Calculations on Al3ZnIn2 (No. 123) with rMS-RPBEl yield an atomic volume of 19.5 Å3/atom.
Calculations on β-HgS (under biaxial strain of +1% in the (001) plane) with Stillinger-Weber (force field) yield an atomic volume of 25.3 Å3/atom. In experiments on unstrained HgS (F-43m), the volume is 25.05 Å³/atom (diffraction).
With HISS+SOC, we obtain for Nb3CuAu2Zn6 (No. 65) (uniaxial [010] strain of -2.4%) an atomic volume of 15.3 Å3/atom.
With HSE, we obtain for YAl2 (No. 191) an atomic volume of 20.8 Å3/atom.
With HSE, we obtain for WTi3C4 (No. 139) an atomic volume of 9.9 Å3/atom.
With r²SCAN, we obtain for SrSb3 (C2/m) an atomic volume of 34.2 Å3/atom.
With HSEsol, we obtain for SnGe4C (No. 156) an atomic volume of 20.4 Å3/atom.
With HSE, we obtain for ZrIrAuIn (F-43m) an atomic volume of 18.2 Å3/atom.
Calculations on AcZn2PN4 (No. 121) (under biaxial strain of +0.75% in the (100) plane) with GGA-PBEsol yield an atomic volume of 12.4 Å3/atom.
With r2SCAN+D3(BJ)-ATM, we obtain for Cs2OsO2Br4 (No. 12) an atomic volume of 31.9 Å3/atom.
With HISS, we obtain for Ca2RhCuGa (Imm2) (at 2 GPa) an atomic volume of 20.4 Å3/atom.
With r²SCAN, we obtain for Al4CN2O (No. 121) (6 GPa) an atomic volume of 10.5 Å3/atom.
Calculations on SnHg2Cd2S5 (No. 44) with rev-vdW-DF2 yield an atomic volume of 27.8 Å3/atom.
Calculations on α-BeO (uniaxial [1-100] strain of +1%) with Tersoff (force field) yield an atomic volume of 7.5 Å3/atom. In the lab, unstrained BeO (P63mc) shows a volume of 6.90 Å³/atom (diffraction).
Calculations on PN (No. 12) with LDA (remark: doubtful: it relaxed to a cell whose proportions differ from the given one's by over 8%) yield an atomic volume of 17.8 Å3/atom.
With vdW-DF3-opt1, we obtain for RbBrF2 (No. 166) (under biaxial strain of -2.25% in the (0001) plane) an atomic volume of 25.8 Å3/atom.
Calculations on TaAu3 (No. 194) with GGA-PBEsol yield an atomic volume of 17.1 Å3/atom.
With r²SCAN, we obtain for MgOF (No. 12) an atomic volume of 9.8 Å3/atom.
With r²SCAN, we obtain for ScAg3As2O8 (No. 12) (uniaxial [010] strain of +1%) an atomic volume of 13.4 Å3/atom.
With GGA-PBEsol, we obtain for zinc-blende Sn0.5Ge0.5 (under biaxial strain of -2.25% in the (110) plane) an atomic volume of 27.7 Å3/atom.
With GGA-PBEsol, we obtain for V6Pd2CuAu (Amm2) (remark: doubtful: it relaxed to a cell whose proportions differ from the given one's by over 8%) an atomic volume of 13.6 Å3/atom.
Calculations on Sc2CH2 (P-3m1) (-0.5% biaxial strain in the (0001) plane) with PET-OMat-S (machine-learned potential) yield an atomic volume of 10.7 Å3/atom.
With HSE, we obtain for RuNi (No. 59) an atomic volume of 11.9 Å3/atom.
With N12, we obtain for Mg3NSb (No. 221) an atomic volume of 15.9 Å3/atom.